DFT results

[r²SCAN+rVV10] 3R-MoSe2 (R3m): V/N = 20.7 A^3/atom
[r2SCAN] RaZnOSe (Cmcm): V/N = 22.2 A^3/atom
[r²SCAN+rVV10] CsRuCuAs2 (I-4m2): V/N = 23.5 A^3/atom
[PBE] CrB-type LaGa: V/N = 28.0 A^3/atom
[r²SCAN+rVV10] Ti-Rh-Bi compound Ti5Rh4Bi2 (I4/mmm): V/N = 17.9 A^3/atom
[r2SCAN] La-Ni-Cu compound LaNiCu (P-6m2): V/N = 19.8 A^3/atom
[r²SCAN+rVV10] Ra2CaF6 (radium calcium fluoride) (P-3): V/N = 17.1 A^3/atom
[r2SCAN] Na3PO4 (I-43m): V/N = 11.8 A^3/atom
[r2SCAN] Zr5Ga4 (P63/mcm): V/N = 19.4 A^3/atom
[vdW-DF-cx] TlF (thallium fluoride) (Pbcm): V/N = 21.0 A^3/atom; vs experiment: volume = 21.68 Å³/atom (diffraction)
[r2SCAN] AcNiGe2 (actinium nickel germanide) (Pmmn): V/N = 20.8 A^3/atom
[r2SCAN] Ba5Cd4Zn6O15 (barium cadmium zinc oxide) (C2/m): V/N = 14.4 A^3/atom
[r2SCAN] TiRe4OsN2 (titanium rhenium osmium nitride) (P-6m2): V/N = 12.1 A^3/atom
[r²SCAN+rVV10] NaBOTe (Cmc21): V/N = 22.3 A^3/atom
[r²SCAN+rVV10] byströmite (MgSb2O6): V/N = 11.1 A^3/atom; vs experiment: volume = 10.97 Å³/atom (diffraction)
[r²SCAN+D4] Ag2ZnCl4 (silver zinc chloride) (Fddd): V/N = 24.0 A^3/atom